Simulation summary

B3N2P in C222, neutral P-on-B antisite (next to 3 N and 1 P), 24-atom cell by GFN1-xTB (tight binding) → theoretical widest gap near the Fermi level 1.856 eV, theoretical gap between filled and empty levels 1.856 eV
Sr2NbN3 in C2/c, monoclinic, Si substituting for N (SiN) (site 3 of 4), on 1 of 12 sublattice sites by DSH → theoretical widest gap near the Fermi level 1.389 eV, theoretical gap between filled and empty levels 1.389 eV, net spin moment of the cell 1 μB, largest spin moment on one atom 0.310 μB
BaSe3 in P2_12_12, orthorhombic by r2SCAN+D4 → theoretical widest gap near the Fermi level 0.692 eV, theoretical gap between filled and empty levels 0.692 eV [measured: BaSe3 (P-421m): band gap 1.6 eV (powder, optical absorption edge)]
B3Si in Imma by mBEEF → theoretical widest gap near the Fermi level 1.641 eV, theoretical gap between filled and empty levels 1.641 eV [measured: band gap 2.0 eV (diffuse reflectance)]
CaCr2HfO6 in R3, rhombohedral by HISS → theoretical widest gap near the Fermi level 5.745 eV, theoretical gap between filled and empty levels 5.745 eV, largest spin moment on one atom 2.603 μB
Be2H4BNO3F2 in R3, rhombohedral by DD-RSH-CAM → theoretical widest gap near the Fermi level 11.43 eV, theoretical gap between filled and empty levels 11.43 eV [measured: Be2H4BNO3F2 (R32): optical gap 8.12 eV (UV absorption edge)]
KNaTiF6 in P312, trigonal by HSE06 → theoretical widest gap near the Fermi level 7.321 eV, theoretical gap between filled and empty levels 7.321 eV
In6ReSe7 in R3, rhombohedral, pair in the close arrangement by HISS → theoretical widest gap near the Fermi level 1.671 eV, theoretical gap between filled and empty levels 1.671 eV, net spin moment of the cell 4 μB, largest spin moment on one atom 1.185 μB
ordered CdS0.25Se0.75 in P3m1, trigonal, neutral vacant S site (VS) (site 2 of 2), cell size N_atoms = 48 by EV93 → theoretical widest gap near the Fermi level 1.361 eV, theoretical gap between filled and empty levels 1.361 eV
ScAl2N3 in P-6m2, hexagonal, neutral vacant N site (VN) (next to 3 Al and 2 Sc), cell size N_atoms = 48 by DD-r2SCANH → theoretical widest gap near the Fermi level 2.235 eV, theoretical gap between filled and empty levels 0.000 eV
ZnAl2SnO6 in R3, rhombohedral, Pb substituting for Sn (PbSn), on 1 of 4 sublattice sites by HISS → theoretical widest gap near the Fermi level 4.988 eV, theoretical gap between filled and empty levels 4.988 eV
InRhF6 in C2/m, monoclinic, neutral antisite In on the Rh sublattice (InRh), cell size N_atoms = 32 by DD-RSH-CAM → theoretical widest gap near the Fermi level 8.037 eV, theoretical gap between filled and empty levels 8.037 eV
Cs2IrF2Br4 in C2/m, monoclinic, Al substituting for Ir (AlIr), on 1 of 4 sublattice sites by HSE06 → theoretical widest gap near the Fermi level 1.162 eV, theoretical gap between filled and empty levels 0.084 eV, net spin moment of the cell 4 μB, largest spin moment on one atom 0.977 μB
Hg3As2Cl2 in P-1 by HSE06+D3(BJ) → theoretical widest gap near the Fermi level 1.150 eV, theoretical gap between filled and empty levels 1.150 eV
β-CuCNS in P6_3mc, hexagonal, Nb substituting for Cu (NbCu), on 1 of 8 sublattice sites by r²SCAN → theoretical widest gap near the Fermi level 0.821 eV, theoretical gap between filled and empty levels 0.483 eV [measured: undoped CuCNS (P63mc): band gap 3.6 eV]
Ge5Si in P-6m2, Al substituting for Si, 1 in 8 by HSE06 → theoretical widest gap near the Fermi level 0.442 eV, theoretical gap between filled and empty levels 0.000 eV
Cu2ZnSiS3Se in Cm, monoclinic by r²SCAN → theoretical widest gap near the Fermi level 1.440 eV, theoretical gap between filled and empty levels 1.440 eV
B2 RbH, neutral vacant Rb site (VRb), cell size N_atoms = 32 by rSCAN → theoretical widest gap near the Fermi level 2.813 eV, theoretical gap between filled and empty levels 0.000 eV [measured: undoped RbH (Fm-3m): optical gap 4.91 eV (at an unstated temperature, by optical transmission)]
chalcopyrite AgAlSe2 by PBE0 → theoretical widest gap near the Fermi level 2.957 eV, theoretical gap between filled and empty levels 2.957 eV [measured: band gap 2.55 eV (chalcopyrite)]
Sc2InN3 in Pmmm, orthorhombic, neutral vacant N site (VN) (site 4 of 4), cell size N_atoms = 48 by HSE06 (remark: doubtful) → theoretical widest gap near the Fermi level 0.814 eV
ScAlO3 perovskite, Ag substituting for Al (AgAl), on 1 of 8 sublattice sites by DSH (remark: doubtful) → theoretical widest gap near the Fermi level 3.917 eV
Sr2Zn2Sb2O in P63/mmc, Al substituting for Zn, 1 in 12 by HSE06 (remark: doubtful) → theoretical widest gap near the Fermi level 0.998 eV
CsYCdBr6 in P312, trigonal, neutral Br self-interstitial (Br(i)), cell size N_atoms = 27 by HSE06 → theoretical widest gap near the Fermi level 2.442 eV, theoretical gap between filled and empty levels 1.880 eV, net spin moment of the cell 1 μB, largest spin moment on one atom 0.385 μB
ordered Sn0.125Si0.875C in Fmm2, orthorhombic, P substituting for C (PC) (site 2 of 4), 6.25% P doping by HSE06 → theoretical widest gap near the Fermi level 1.623 eV, theoretical gap between filled and empty levels 0.000 eV